Calculated properties

[DFT (PBEsol)] low kalsilite (AlKSiO4): formation energy = -2.86 eV/atom; vs expt.: formation enthalpy = -2111.8 kJ/mol (kalsilite, 298 K)
[DFT (PBEsol)] AgGdGe (P-62m), -0.8% biaxial strain in the (0001) plane: volume = 20.1 Å³/atom; vs expt.: unstrained AgGdGe (P-62m): volume = 20.92 Å³/atom (diffraction)
[r2SCAN meta-GGA] GeBi2STe3, isolated sheet (remark: doubtful): ionization energy = 5.41 eV
[r2SCAN meta-GGA] ordered Ge1.5Si0.5C (P6_3/mmc) (remark: without LO-TO splitting): highest zone-center phonon frequency = 401 cm-1
[DFT (PBE)] TaHf (I4_1/amd): density = 14.95 g/cm³, mean distance to the nearest neighbour = 2.960 Å, lattice constant a = 6.838 Å, lattice constant c = 6.829 Å
[DFT-LDA] Cd2SeTe (P-4m2): volume = 30.4 Å³/atom
[DFT (PBEsol)] Sr2HfSnO6 (P4/mmm), at 6 GPa: lattice constant a = 4.051 Å, lattice constant c = 8.042 Å, density = 7.154 g/cm³, mean distance to the nearest neighbour = 2.177 Å, shortest distance from Hf to its first shell of neighbours = 2.025 Å, longest distance from Hf to its first shell of neighbours = 2.030 Å
[r2SCAN meta-GGA] HfTi2CN2 (Imm2), -0.5% uniaxial strain along [100]: density of states within about 0.2 eV of the Fermi level = 0.350 states/eV per atom
[PBEsol+SOC] Hg4S2SeTe (Pmmm): density of states within about 0.2 eV of the Fermi level = 0.449 states/eV per atom
[DFT-LDA] MoSnTe4 (P2_1/m): density of states within about 0.4 eV of the Fermi level = 0.632 states/eV per atom
[PET-MAD-S 1.6 (machine-learned potential)] Zn2MgO3 (P3m1), -0.75% biaxial strain in the (0001) plane: volume = 11.7 Å³/atom
[r2SCAN meta-GGA] rhombohedral barium titanium oxide (R3m) (remark: without LO-TO splitting): highest zone-center phonon frequency = 541 cm-1; vs expt.: highest zone-centre phonon = 522 cm⁻¹ (single crystal, Raman scattering)
[DFT (PBEsol)] CuK3O2 (Pn-3m), at 4 GPa: volume = 16.9 Å³/atom
[r2SCAN meta-GGA] Al2NiTa (I4/mmm): lowest optical phonon at the zone centre (negative if imaginary) = 120.1 cm⁻¹
[DFT (PBE)] neodymium oxychloride (Cmme), -1% uniaxial strain along [100]: net magnetic moment = 0.00 μB/atom
[r2SCAN meta-GGA] KLiNb2O6 (R3m), +1.6% biaxial strain in the (0001) plane, other dimensions held (remark: doubtful): hole mass (harmonic mean over directions) = 2.199 m_e
[DFT (PBE)] rock salt hafnium mononitride: density of states within about 0.2 eV of the Fermi level = 0.312 states/eV per atom, mean Fermi velocity = 10.60 10⁵ m/s, shear modulus (Hill average) = 159.2 GPa, Young's modulus (Hill average) = 399.6 GPa, elastic constant C12 = 111.1 GPa, elastic constant C44 = 120.0 GPa; vs expt.: shear modulus = 202 GPa (cubic), Young's modulus = 420 GPa (ceramic, 298 K, 5% porosity), C12 = 119 GPa (rock salt), C44 = 150 GPa (rock salt)
[DFT-LDA] Mo3Ti3C4Si2 (P3m1), on the lattice of Ti3Ta3C4Si2: density of states within about 0.4 eV of the Fermi level = 0.532 states/eV per atom
[DFT (PBEsol)] Cu3Rh (Cmmm), -0.75% biaxial strain in the (001) plane (remark: without LO-TO splitting): highest zone-center phonon frequency = 285 cm-1
[DFT (PBEsol)] La2NiZnO6 (R-3), +3% uniaxial strain along [0001]: lowest optical phonon at the zone centre (negative if imaginary) = -65.55 cm⁻¹
[DFT-LDA] ZrTaAlC (P63mc): density of states within about 0.4 eV of the Fermi level = 0.320 states/eV per atom
[DFT (PBEsol)] AlFe2Mo (Fm-3m) (remark: not the ground state): net magnetic moment = 0.19 μB/atom
[DFT (PBE)] AgAl (R-3m), started as CuPt type: calculated band gap = 0.00 eV
[DFT-LDA] MgSiV2O8 (Amm2) (remark: doubtful): mean electron effective mass = 1.60 m_e